First-principles data

| Compound | Space group | System | Method | Calculated energy band gap [eV] | experiment |
|---|---|---|---|---|---|
| CrVMoTaC2 | P4mm, tetragonal | +2% uniaxial strain parallel to [110] | HSE06 | 0.00 | - |
| Ru3As7P5 | P1, triclinic | +3% strain along [010], no Poisson relaxation | r2SCAN | 0.85 | - |
| cubic BAs | F-43m | -1% biaxial strain in the (110) plane | HSE06 | 1.73 | unstrained BAs (cubic (zinc blende), F-43m): band gap 1.82 eV (single crystal, 300 K, UV-visible absorption) |
| Bi2Mg2Ca | P-3m1, trigonal | (0001)-plane biaxial strain: +0.75% | SCAN0 | 1.61 | - |